optPBE-vdW run on Ba2HFI2 [P-4m2], +1.6% uniaxial strain along [110] finished: calculated E_gap = 3.75 eV
LDA run on 1T-chromium diselenide finished: average volume per atom = 18.3 Å3/atom
PET-OMAD-S (machine-learned potential) run on trigonal Cu₃Te₂ [P-3m1, #164] finished: isotropic shear modulus μ (Hill approximation) = 21.78 GPa, E_VRH = 59.57 GPa, single-crystal elastic constant C11 = 94.54 GPa, single-crystal elastic constant C12 = 61.33 GPa, single-crystal elastic constant C13 = 60.87 GPa, single-crystal elastic constant C33 = 126.5 GPa
PBE0+SOC run on Ca3SnF2 [Cmcm], +1.6% biaxial strain in the (001) plane finished: calculated direct gap E_g,dir = 2.092 eV
PET-OMat-S (machine-learned potential) run on tetragonal MoRuRhSi [I4/mmm, #139] finished: K_0 = 251 GPa
optPBE-vdW run on cubic ceria, +0.5% biaxial strain in the (111) plane finished: average volume per atom = 13.8 Å3/atom; vs lab value: unstrained CeO2 (Fm-3m): volume = 13.20 Å³/atom (diffraction)
HSE06 run on Ga2CO [P-4m2], on the lattice of Al2CO finished: calculated direct gap E_g,dir = 2.162 eV
PBEsol run on InAu2Sb [R-3m] finished: average volume per atom = 22.3 Å3/atom
PBEsol run on tetragonal Zn₄Cu [I4/mmm, #139], on the lattice of Pt4Cu finished: N(E) within ~0.2 eV of E_F = 0.290 states/eV per atom
PBEsol run on monoclinic FePt₂ [C2/m, #12] finished: N(E) within ~0.4 eV of E_F = 0.858 states/eV per atom, spin polarisation of the electronic states near the Fermi level = -12.54 %, maximum zone-centre phonon frequency ω_max of the modelled cell = 269.6 1/cm, maximum site-projected spin moment = 2.974 μ_B
HSE06 run on orthorhombic BaMgSe₂ [Cmcm, #63], on the lattice of BaMgS2 finished: calculated direct gap E_g,dir = 2.682 eV
PBEsol+DMFT run on hexagonal Ti₂InC [P6₃/mmc, #194], -0.75% uniaxial strain along [0001] finished: largest screened d-shell local moment in the paramagnetic phase = 0.035 μ_B, largest instantaneous d-electron local moment = 1.559 μ_B, m*/m_band = 1.113
SevenNet-0 (machine-learned potential) run on Cu6ZnGe [P-6m2] finished: isotropic shear modulus μ (Hill approximation) = 22.56 GPa, E_VRH = 63.58 GPa, single-crystal elastic constant C11 = 142.7 GPa, single-crystal elastic constant C12 = 100.4 GPa, single-crystal elastic constant C13 = 97.87 GPa, single-crystal elastic constant C33 = 175.9 GPa
r2SCAN+SOC run on Zr3N [P6322] finished: average volume per atom = 18.3 Å3/atom
r2SCAN run on monoclinic YAgSe₂ [C2/m, #12], +1% biaxial strain in the (010) plane, other dimensions held finished: strain-induced change in total energy = 1.573 meV atom⁻¹, average in-plane stress (tensile positive) = 0.947 GPa
PBE0 run on tetragonal Sc₂AlN₃ [I4/mmm, #139] finished: calculated E_gap = 2.04 eV
HSE06 run on Ca3GeF2 [Cmcm] finished: average volume per atom = 21.8 Å3/atom
PET-OMat-S (machine-learned potential) run on monoclinic Ba₃SrSn₂S₈ [C2, #5] finished: E_f = -1.43 eV per atom
PET-MAD-S 1.6 (machine-learned potential) run on monoclinic CsRb₂Ir₃S₆ [Cm, #8] finished: E_f = -0.83 eV per atom
LDA run on trigonal Ga₃Al₃P₅As [P3m1, #156] finished: E_f = -0.47 eV per atom
r2SCAN run on LiAlSi2O6 [C222] finished: calculated E_gap = 5.65 eV
r2SCAN+SOC run on rhombohedral Pd₅Sn [R32, #155] finished: average volume per atom = 15.6 Å3/atom
PBEsol run on tetragonal strontium aluminum niobate [I4/m, #87] finished: cell parameter a = 5.486 Å, c-axis lattice parameter = 7.774 Å, theoretical density = 5.551 g/cm^3, mean nearest-neighbour distance = 2.068 Å
rev-vdW-DF2 run on tetragonal BaAl₂Te₄ [I422, #97] finished: calculated direct gap E_g,dir = 1.715 eV